Calculated properties

- V15WFe32Al16 [#229]: r²SCAN G-modulus 163 GPa, modulus of elasticity 399 GPa
- YCoRu [#74]: r²SCAN G-modulus 40 GPa, modulus of elasticity 109 GPa
- HfTiMn3Si [#160]: r²SCAN G-modulus 104 GPa, modulus of elasticity 236 GPa
- Sr3MnO4 [#29]: r²SCAN G-modulus 50 GPa, modulus of elasticity 126 GPa
- aluminium antimonide (AlSb) [#216]: r2SCAN+rVV10 G-modulus 32 GPa, modulus of elasticity 82 GPa; vs experiment: shear modulus = 31.9 GPa, Young's modulus = 79.4 GPa (zincblende, isotropic polycrystal average)
- V2MoO8 [P21/m]: r2SCAN+rVV10 G-modulus 43 GPa, modulus of elasticity 106 GPa
- ReN2 [P4/mbm]: r²SCAN G-modulus 300 GPa, modulus of elasticity 726 GPa
- Cr2GeN [#63]: r²SCAN G-modulus 83 GPa, modulus of elasticity 211 GPa